Simulation summary

We ran r2SCAN+rVV10 on RaAl₂Te₄ (Fddd) and found that its density ρ is 5.09 g/cm³, its E_compound − E_competing phases is 17 meV atom⁻¹ and its cohesion energy is 3.76 eV/atom.
When Na2CdCl4 (Pbam) is calculated with r2SCAN, the V/N is 23.6 A^3/atom.
When MnH₂ (manganese(II) hydride) (I4/mmm) is calculated with r2SCAN, the density ρ is 5.10 g/cm³, the cohesion energy is 2.68 eV/atom and the DOS(EF) is 0.176 per eV per atom.
We ran PBE+D3 on NH₄SF₃ (P-1) and found that its density ρ is 1.87 g/cm³.
When ZrVSb (I4/mmm) is calculated with PBEsol, the density ρ is 7.70 g/cm³ and the DOS(EF) is 0.62 per eV per atom.
We ran PBE0 on Be₂ScF₇ (Pa-3) and found that its calculated Eg (direct) is 10.36 eV, its density ρ is 2.20 g/cm³ and its E_compound − E_competing phases is -2 meV atom⁻¹.
When MgHfN₂ (R-3m) is calculated with HSE06, the E_form is -1.52 eV/atom.
When B1 baria is calculated with HSEsol, the magnetic moment per atom is 0.00 μB/atom.
When BaMg₂Ag₂ (I4/mmm) is calculated with PBE, the E_form is -0.24 eV/atom.
We ran r2SCAN on Fe2RhAl2 (Cmmm) and found that its density ρ is 6.99 g/cm³, its E_compound − E_competing phases is 64 meV atom⁻¹, its cohesion energy is 4.93 eV/atom and its DOS(EF) is 0.51 per eV per atom.
When KSnP (R-3m) is calculated with r2SCAN+rVV10, the density ρ is 3.61 g/cm³ and the cohesion energy is 3.10 eV/atom.
We ran r2SCAN on rutile tin(IV) oxide and found that its magnetic moment per atom is 0.00 μB/atom.
We ran r2SCAN+rVV10 on TlCuS (P4/nmm) and found that its V/N is 20.5 A^3/atom.
We ran r2SCAN on Li₄BN₂(N₃) (Cmmm) and found that its calculated energy band gap is 2.30 eV.
When CaZnSn (P6₃mc) is calculated with r2SCAN+rVV10, the V/N is 23.2 A^3/atom. Measurements on it find a volume of 23.86 Å³/atom (diffraction).
When Ag₂ReO₄ (I-42m) is calculated with r2SCAN, the V/N is 29.6 A^3/atom.
When Sr₂MgBi₂ (Cmc2₁) is calculated with r2SCAN+rVV10, the magnetic moment per atom is 0.00 μB/atom.
When NaMn₃O₄ (Pm-3m) is calculated with r2SCAN, the magnetic moment per atom is 0.58 μB/atom.
When TiCuSi₂ (P4/nmm) is calculated with r2SCAN, the density ρ is 5.12 g/cm³, the cohesion energy is 4.91 eV/atom and the DOS(EF) is 0.47 per eV per atom.
When CsRbKP (F-43m) is calculated with AFQMC on cohesion (with the RPA's size correction), the cohesive energy from auxiliary-field quantum Monte Carlo is 1.74 eV/atom and the relative correlation contribution to the cohesive energy is 69 %.
When P₂Te₃ (Cm) (compare: elements) is calculated with BEEF-vdW, the BEEF-vdW formation energy is 0.151 eV/atom and the BEEF-vdW ensemble standard deviation of the formation energy is 0.068 eV/atom.
When Zr₃V₅N₄ (Pmm2) is calculated with PBE, the maximum local moment m_max is 0.80 μ_B, the saturation magnetisation μ_0M_s is 0.00 T, the Fermi-level spin polarization magnitude is 0.0 % and the E(lowest non-FM order) − E(FM) is -27 meV per magnetic atom.
When orthorhombic perovskite dysprosium cobaltate is calculated with r2SCAN, the E_form is -2.64 eV/atom.
When PdSCl (C2/m) is calculated with HSE06, the calculated energy band gap is 1.63 eV.